## Ruddlesden-Popper Ba$_{2}$SnO$_{4}$ (No. 139), under biaxial strain of +1.5% in the (001) plane
PET-OMat-S (machine-learned potential) results
cell volume per atom: 17.4 A^3/atom
expt.: unstrained Ba2SnO4 (I4/mmm): volume = 16.17 Å³/atom (diffraction)

## WTiO4 (Cmmm)
MACE-MPA-0 (machine-learned potential) results
remark: doubtful: it relaxed to a cell whose proportions differ from the given one's by over 8%
K$_{0}$: 190 GPa